Computed values

* Zn₃MnO₄ [#47]: r²SCAN bulk elastic modulus 185 GPa
* Ag₁₂Bi₃Sn [#123]: GGA-PBEsol bulk elastic modulus 94 GPa
* HfCuGa [#189]: MACE-MPA-0 (machine-learned potential) bulk elastic modulus 124 GPa
* SrSiV₂O₈ [#164]: PET-MAD-S 1.6+D3(BJ) (machine-learned potential) bulk elastic modulus 93 GPa
* Sc₂PAs [#194]: HSE bulk elastic modulus 98 GPa
* TlSbSeTe [#160]: PET-OMAD-S (machine-learned potential) bulk elastic modulus 31 GPa
* monoclinic NaHO: SevenNet-0+D3(BJ) (machine-learned potential) bulk elastic modulus 28 GPa
* Cu2SnSiP4 [I-4]: GGA-PBEsol bulk elastic modulus 92 GPa
* BeZnSeTe [I-4m2]: PET-OMAD-S (machine-learned potential) bulk elastic modulus 60 GPa
* zinc-blende HgSe [F-43m]: Stillinger-Weber (force field) bulk elastic modulus 52 GPa; vs lab value: bulk modulus = 50 GPa
* KScC2O6 [R-3]: MACE-MPA-0+D3(BJ) (machine-learned potential) bulk elastic modulus 49 GPa
* K₃SiTe₃ [#12]: r²SCAN bulk elastic modulus 16 GPa
* Cd4ZnS5 [R3m]: Stillinger-Weber (force field) bulk elastic modulus 69 GPa
* Hf₅Fe₄Al [#123]: DFT-LDA bulk elastic modulus 174 GPa
* Mn₂Ag₅Ga [#55]: GGA-PBEsol (remark: not the ground state) bulk elastic modulus 110 GPa
* Ir₂PtNi [#25]: GGA-PBEsol bulk elastic modulus 319 GPa
* W2Pt4Ni3 [C2/m]: PET-OMat-S (machine-learned potential) bulk elastic modulus 254 GPa
* W₅Mn₃ [#123]: PET-OMat-S (machine-learned potential) bulk elastic modulus 206 GPa
* InO [#71]: GGA-PBEsol bulk elastic modulus 92 GPa
* TiNb₂Ga₃ [#65], on the lattice of TiV2Ga3: GGA-PBEsol bulk elastic modulus 240 GPa
* Pt₃Ir₂Al [#65]: GGA-PBEsol bulk elastic modulus 282 GPa
* BaTiP2 [R-3m], on the lattice of BaHfP2: HSE bulk elastic modulus 54 GPa
* HgSnS [#11]: GGA-PBEsol bulk elastic modulus 23 GPa
* MgAu₂Ga [#225]: GGA-PBEsol bulk elastic modulus 103 GPa
* V3MoC4 [Imma]: MACE-MPA-0 (machine-learned potential) bulk elastic modulus 345 GPa
* CrVO4-type GaPO4 [Cmcm], on the lattice of AlPO4: GGA-PBEsol bulk elastic modulus 155 GPa
* MoNi2Zn [P4/mmm]: PET-OMat-S (machine-learned potential) bulk elastic modulus 186 GPa
* Ga3BN2As2 [Pm]: MACE-MPA-0 (machine-learned potential) bulk elastic modulus 73 GPa
* Hf₃VO₈ [#166]: PET-OMat-S (machine-learned potential) bulk elastic modulus 245 GPa
* TiSeS [#115]: rev-vdW-DF2 bulk elastic modulus 21 GPa
* Sr₄Rh₂Au₂CN [#139]: MACE-MPA-0 (machine-learned potential) bulk elastic modulus 53 GPa
* BaSi₄O₉ [#5], on the lattice of PbSi4O9: HSE bulk elastic modulus 169 GPa